Simulation summary

- BaSrVWO6 (01-12) surface (R-3): r2SCAN meta-GGA E_vac − E_VBM 1.98 eV
- Ag3ScZrTe5 (P21/m): r2SCAN+rVV10 E_form -0.68 eV per atom
- ScGa2CrSe6 (P2_1/m): r2SCAN+rVV10 (remark: the magnetic order is undecided) maximum atomic magnetic moment μ_max 2.94 μB, saturation magnetisation μ_0M_s 0.14 T, energy by which FM order is favored over the best competing order 0.0 meV per magnetic atom
- Mo2RhB2 (Immm): r2SCAN meta-GGA crystallographic density Dx 9.46 g/cc, atomisation energy per atom 6.25 eV per atom, DOS at EF 0.396 per eV per atom
- Y2RuO6 (Pbca): r2SCAN meta-GGA crystallographic density Dx 5.46 g/cc, decomposition energy ΔEd (compound minus competing phases) 25 meV atom⁻¹, atomisation energy per atom 6.12 eV per atom
- HfTa2O7 (Pnna): r2SCAN+rVV10 E_form -3.31 eV per atom
- layered LiCrO2 (R-3m): HSE06 hybrid DFT K_HSE06 141 GPa, modulus of rigidity from HSE06 86 GPa, Young's modulus E from the HSE06 hybrid functional 214 GPa; vs experiment: bulk modulus 161 GPa (powder, 300 K, synchrotron X-ray diffraction in a diamond anvil cell with neon)
- Ba3MoS6 (P1): r2SCAN meta-GGA E_form -1.70 eV per atom